Computed values

chalcopyrite CuBSe₂, Ru incorporated on the Cu sublattice, site fraction 1/8 by TPSS (remark: doubtful) → calculated widest gap near the Fermi level 0.429 eV
Pd₂Co₃Fe (#164) by r2SCAN meta-GGA → transverse speed of sound in a polycrystal 2.480 km/s, elastic Debye temperature 356.5 K
ordered Hg₀.₆Zn₀.₄Se₀.₄Te₀.₆ (#8), neutral Zn vacancy defect (next to 2 Se and 2 Te), 30 atoms per supercell, pure elements as reference by r2SCAN meta-GGA → formation energy 2.1 eV
Ni₂Co(110) surface (#15), 10.6 Å thick film by HSE06 hybrid DFT (remark: doubtful) → work function 4.4 eV
RhPt (R-3m), (10-11) surface, 4.7 Å film by WC → work function 5.4 eV
Mo₃TaTi(110) surface (#42), 10.4 Å thick film by HSE06 hybrid DFT (remark: doubtful: the average over energy may be far from the value at the Fermi level itself, and can even change the other way) → density of states within about 0.2 eV of the Fermi level 0.697 states/eV per atom
Eu₂PBr(112̄0) surface (#166), 4.2 Å thick film by HSE06 hybrid DFT (remark: doubtful: it includes the strain energy of another functional's geometry) → surface energy 0.6 J/m²
ZnLaPO (#129) by N12-SX → calculated band gap 1.5 eV; vs experiment: band gap = 1.5 eV (approximate)
zinc indium sulfide (#186) by rev-vdW-DF2 → volume 23 Å³ per atom; vs experiment: volume = 22.63 Å³/atom (diffraction)
SnGe4Se3Te2 (Cm), neutral Te-on-Ge antisite (site 4 of 4), 30-atom cell, from the pure elements by HSE06 hybrid DFT (remark: doubtful: it includes the strain energy of another functional's geometry) → formation energy 1.8 eV
CuSc₆Se₂ (#189) by GGA-PBEsol → density of states within about 0.4 eV of the Fermi level 1.127 states/eV per atom, shear modulus (Hill average) 48.43 GPa, Young's modulus (Hill average) 121.6 GPa, elastic constant C11 143.8 GPa, elastic constant C12 63.26 GPa, elastic constant C13 52.13 GPa
Li2GeZrSe4 (P2/m), P substituting for Se (next to 2 Ge, 3 Li and 1 Zr), 25% P by HSE06 hybrid DFT → calculated gap between filled and empty levels 0.000 eV
AlZn₄Sr₂Ge₃ (#115), neutral Zn vacancy defect (site 3 of 3), 30 atoms per supercell, pure elements as reference by GGA-PBEsol → formation energy 0.7 eV
InCaCsBr₆(112̄0) surface (#149), 14.4 Å thick film by r2SCAN+D4 → ionization energy 6.9 eV
ZnRh₃La₂Ge₄ (#115) by HSE06 hybrid DFT → density of states within about 0.4 eV of the Fermi level 0.476 states/eV per atom
ordered Fr₂MgSe₁.₅S₀.₅ (#8) by HSE06 hybrid DFT → volume 38 Å³ per atom
Ru₆Ti₅Sb(001) surface (#71), 19.6 Å thick film by HSEsol → calculated band gap 0.0 eV
ZnPtSr(101̄0) surface (#189), 6.3 Å thick film by DFT-LDA (remark: doubtful: it includes the strain energy of another functional's geometry) → surface energy 1.0 J/m²
PtCoFe₂ (#119) by GGA-PBEsol → elastic constant C12 223.9 GPa, elastic constant C13 166.1 GPa, elastic constant C33 293.0 GPa, elastic constant C44 93.51 GPa, largest spin moment on one atom 2.707 μB, Poisson's ratio (Hill average) 0.356
Zn₂MgO₃ (#38), Cu incorporated on the Zn sublattice (site 3 of 4), site fraction 1/8 by DSH → net spin moment of the cell 1 μB, largest spin moment on one atom 0.866 μB
SrTl3 (Pm-3m), (111) surface, 8.4 Å film by vdW-DF3-opt1 → work function 3.5 eV
ordered Mo₀.₇₅W₀.₂₅SiGe (#71) by optPBE-vdW → calculated band gap 0.0 eV
Ge₂Si₂C(010) surface (#8), 7.2 Å thick film by r2SCAN+rVV10 → ionization energy 5.1 eV
Ruddlesden-Popper strontium orthotitanate, Mn incorporated on the Ti sublattice, site fraction 1/5 by r2SCAN meta-GGA (remark: doubtful: differences from other cells or methods may come from unequal k-meshes, smearings or other settings) → largest spin moment on one atom 2.588 μB
Cr₂Sc₂CSi₂ (#12) by r2SCAN meta-GGA → density of states within about 0.2 eV of the Fermi level 0.338 states/eV per atom, shear modulus (Hill average) 87.27 GPa, Young's modulus (Hill average) 220.6 GPa, Poisson's ratio (Hill average) 0.264, longitudinal speed of sound in a polycrystal 7.878 km/s, transverse speed of sound in a polycrystal 4.460 km/s
Na₂FrSbS₄(100) surface (#121), 11.0 Å thick film by r2SCAN+rVV10 → ionization energy 6.0 eV
AgRbI₂ (#119) by r2SCAN+SOC → hole mass (harmonic mean over directions) 0.675 m_e
laitakarite (Bi₄Se₃), Te incorporated on the Se sublattice (3-fold site), site fraction 1/12 by r2SCAN+D3(BJ)-ATM+SOC → substitution energy 0.3 eV
CoTl₃Cl₅ (#140), neutral Tl vacancy defect (10-fold site), periodic cell with 36 atoms by GGA-PBEsol (remark: doubtful: it relaxed to a cell whose proportions differ from the given one's by over 8%) → net spin moment of the cell 13 μB, largest spin moment on one atom 2.417 μB
W₂Ti(100) surface (#139), 11.0 Å thick film by HSE12s → calculated band gap 0.0 eV
ordered Sn₀.₅Ge₀.₅S₀.₅Se₁.₅ (#156), neutral Ge on the Sn site (next to 3 S and 3 Se), periodic cell with 36 atoms by r2SCAN+D3(BJ) → mean outward shift of the defect site's first shell of neighbours -0.115 Å, largest shift of a host atom 0.126 Å
molybdenum ditelluride (#187), sheet, 3L by rVV10 (remark: doubtful) → electron affinity 4.1 eV; vs experiment: MoTe2 (P63/mmc): electron affinity = 4.14 eV (film, 5.6 nm, UPS valence edge combined with the Tauc gap)